Computed values

When ε-FeSi-type NiSi (+2.4% [111] uniaxial strain) is calculated with HSEsol, the computed band-gap energy is 0.00 eV. In the lab, unstrained NiSi (Pnma) shows a band gap of 0 eV (a metal, no gap).
We ran HSE on CdSe in Fm-3m (remark: without LO-TO splitting) and found that its maximum zone-center phonon frequency (no LO-TO splitting) is 83 cm^-1. When CdSe (P63mc) is measured, the zone-centre TO phonon is 5.13 THz.
When Sr2ZnAsBi in P21/m is calculated with HSE, the computed lowest direct bandgap is 0.665 eV.
When TiW3B4 in Pmm2 is calculated with HISS, the computed band-gap energy is 0.00 eV.
We ran r2SCAN+rVV10 on TiV2CN2 in P3m1 (on the lattice of TiW2CN2) (remark: doubtful: the cells may be in different spin or electronic states, so their differences needn't come from the stated change) and found that its electronic density of states near the Fermi level (within about 0.2 eV) is 0.381 states/eV per atom.
When Ac2SeSBr2 in P-4m2 (+1.5% biaxial strain in the (001) plane, other dimensions held) is calculated with r²SCAN, the lowest q = 0 optical phonon frequency ν_opt (minus sign if imaginary) is 48.51 cm^-1, the relative permittivity ε_r (electronic contribution, averaged over directions) is 4.489, the directionally averaged long-wavelength refractive index is 2.119 and the linear birefringence (e-ray index minus o-ray index) is -0.111.
When SnGe2Pb5 in No. 160 is calculated with WC, the electronic density of states near the Fermi level (within about 0.2 eV) is 0.242 states/eV per atom.
When AlNbO4 in No. 15 is calculated with PET-OMat-S (machine-learned potential) (remark: without LO-TO splitting), the maximum zone-center phonon frequency (no LO-TO splitting) is 777 cm^-1.
When LaYPd2 in No. 225 is calculated with PET-OMat-S (machine-learned potential), the formation energy from the elements is -0.79 eV/atom.
We ran HSE06+D3(BJ) on BiSb3Se6 in No. 6 and found that its computed band-gap energy is 0.21 eV.
We ran CHGNet 0.3.0 (machine-learned potential) on Sr4ZrPb3O12 in No. 2 (under biaxial strain of +1.6% in the (010) plane) and found that its cell volume per atom is 15.3 Å^3/atom.
When Ba2HfZrP4 in No. 10 is calculated with r²SCAN, the elastic Debye temperature θ_D is 330.1 K.
When KN3 in No. 166 is calculated with GW (G0W0 from HSE06), the computed lowest direct bandgap is 7.664 eV.
When TiW3 in No. 129 is calculated with GGA-PBEsol, the theoretical density is 15.77 g/cm3, the avg. NN distance r_NN is 2.710 Å, the lattice parameter a is 3.147 Å, the cell parameter along the c axis is 12.74 Å and the average first-shell bond length around the W site is 2.858 Å.
We ran HSE on TiTe2 in No. 186 and found that its electronic density of states near the Fermi level (within about 0.2 eV) is 0.317 states/eV per atom.
We ran GGA-PBEsol on Ra2AsI in No. 166 (remark: doubtful) and found that its relative permittivity ε_r (electronic contribution, averaged over directions) is 6.339 and its directionally averaged long-wavelength refractive index is 2.518.
We ran r²SCAN on In2Al3AsSb4 in No. 160 and found that its cell volume per atom is 30.3 Å^3/atom.
When Ba4ZnCd in No. 65 is calculated with r²SCAN, the electronic density of states near the Fermi level (within about 0.2 eV) is 1.028 states/eV per atom.
We ran PET-OMat-S (machine-learned potential) on BaGa3Al4 in No. 123 and found that its stiffness matrix element C44 is 46.92 GPa, its Poisson's ratio (Hill) is 0.238, its v_L (polycrystal) is 4.767 km s⁻¹, its polycrystalline shear wave velocity is 2.794 km s⁻¹ and its elastic Debye temperature θ_D is 331.2 K.
When Ti8CN in No. 225 is calculated with TPSS, the electronic density of states near the Fermi level (within about 0.2 eV) is 1.276 states/eV per atom.
We ran MS-PBEl on V2GaC in No. 194 (under biaxial strain of +1.5% in the (0001) plane) and found that its cell volume per atom is 12.0 Å^3/atom.
We ran DFT-LDA on NaSbS2 in C2/c and found that its formation energy from the elements is -0.79 eV/atom.
We ran WC on Mg2Cd3Te5 in No. 119 and found that its cell volume per atom is 33.7 Å^3/atom.
When La2PtAu in No. 123 is calculated with GGA-PBEsol, the lowest q = 0 optical phonon frequency ν_opt (minus sign if imaginary) is 50.95 cm^-1.